Calculated properties

| Crystal | Symmetry | System | Functional | Result | measured |
|---|---|---|---|---|---|
| Ba₃GaGe₃ | Imm2, orthorhombic | (001) facet | DFT-r2SCAN | surface energy σ 0.30 J/m^2 | - |
| MnFe₃Al₄ | I4/mmm, tetragonal | - | DFT-r2SCAN | density 5.35 g/cm3; energy above the lowest-energy combination of other phases 61 meV/atom; E_coh 4.15 eV atom⁻¹; total DOS at the Fermi energy 0.45 per eV per atom | - |
| FeSbO₄ | Cmmm, orthorhombic | (010) facet | DFT-r2SCAN | ionization energy 7.53 eV | - |
| NaBeAsO4 | I-4 | - | a learned potential, harmonic, on a structure that the potential relaxed and DFT didn't | wavenumber of the lowest-lying q = 0 optical phonon computed with an ML potential (negative for an unstable mode) 136 cm^-1; maximum phonon frequency at Γ from a machine-learned interatomic potential (no NAC) 921 cm^-1; minimum phonon frequency over cell-doubling q-points with a machine-learned interatomic potential (negative values denote imaginary frequencies) 46 cm^-1; wavenumber of the largest imaginary mode from a machine-learned force field (written as negative, 0 if absent) 0 cm^-1; phonon ω_max (MLIP) 1029 cm^-1; average vibrational frequency calculated with a machine-learned force field 462 cm^-1 | - |
| Mg₂CdSe₃ | Cc, monoclinic | - | DFT-r2SCAN | density 4.08 g/cm3; energy above the lowest-energy combination of other phases 4 meV/atom; E_coh 3.25 eV atom⁻¹ | - |
| SrMg2H6 | P4/mmm | - | DFT-r2SCAN | incompressibility 44 GPa | - |
| MnW(PO₄)₂ | P2₁/m, monoclinic | transition: Néel | HSE06 fit to orders, Monte Carlo | T_N from exchange constants fitted to HSE06 energies of spin configurations 33 K | - |
| PdIn₂ | Fm-3m, cubic | - | r2SCAN, harmonic | min. optical phonon freq. at Γ (DFT-r2SCAN, neg. if imag.) 127 cm^-1; maximum Γ-point phonon frequency ω_max (r²SCAN, no non-analytic term correction) 150 cm^-1; minimum r2SCAN phonon frequency at cell-doubling zone-boundary points (negative if imaginary) 54 cm^-1; phonon ω_min (r2SCAN, negative if imaginary, else 0) 0 cm^-1; max. phonon freq. (r2SCAN) 171 cm^-1; average phonon frequency (r2SCAN) 112 cm^-1 | - |
| ordered Mg₀.₂₅Zn₀.₇₅O | Cm, monoclinic | - | DFT-r2SCAN | density 5.00 g/cm3; energy above the lowest-energy combination of other phases 25 meV/atom; E_coh 4.13 eV atom⁻¹ | - |
| BaSiP2 | C2/c | (001) surface | DFT-r2SCAN | surface energy σ 0.66 J/m^2 | - |
| Ag3SiTe4 | I-42m | - | r2SCAN+rVV10 | density 5.97 g/cm3; energy above the lowest-energy combination of other phases 30 meV/atom; E_coh 3.09 eV atom⁻¹; total DOS at the Fermi energy 0.74 per eV per atom | - |
| Sm3GaO6 | Cmc21 | - | DFT-r2SCAN | cell volume per atom 14.2 Å³ per atom | volume = 14.28 Å³/atom (diffraction) |